Calculated properties

We ran PBEsol on the (01-15) surface of Hf4AuC2N (#166) and found that its work function is 3.49 eV.
When Cu2MgIn2S5 (#8) is calculated with HSE06, the theoretical E_g is 1.30 eV.
We ran HSE06 on Sr2ZnTeO6 (#12) and found that its theoretical E_g (direct) is 3.51 eV and its theoretical SOC-corrected band gap is 3.52 eV. In the lab, it shows a band gap of 4.14 eV (powder, 298 K, diffuse reflectance).
We ran the study of a defect (r2SCAN, against HSE06's band edges) on the Br_S defect in Cd3BeS4 (#121) and found that its energy of formation of the defect with the Fermi energy at the gap centre, in the growth limit that favours it is 0.00 eV.
When CuHg2AlS4 (#82) is calculated with the study of doping limits (r2SCAN, against HSE06's band edges), the n-type doping limit below the conduction band minimum is 0.11 eV, the p-type Fermi-level pinning energy above the valence-band maximum is 0.33 eV and the minimum of the electron and hole doping limits is 0.11 eV.
When BaPd2In (#62) is calculated with r2SCAN, the theoretical E_g is 0.00 eV.
We ran r2SCAN on TiNb12Sn3 (#47) and found that its net spin moment is 0.00 μB/atom.
We ran r2SCANh on Zn8Ga15BO32 (#166) and found that its volumetric mass density is 6.19 g/cm3 and its ΔE vs. competing phases is 76 meV/atom.